Calculated properties

formula, theory, cell length a [Å], b-axis length [Å], c [Å], measured
beta-lithium metagallate, r2SCAN, 5.405, 6.357, 5.014, "a = 5.402, b = 6.372, c = 5.007 Å (orthorhombic wurtzite-like, 300 K, Pna21 setting, on the paper's own axes)"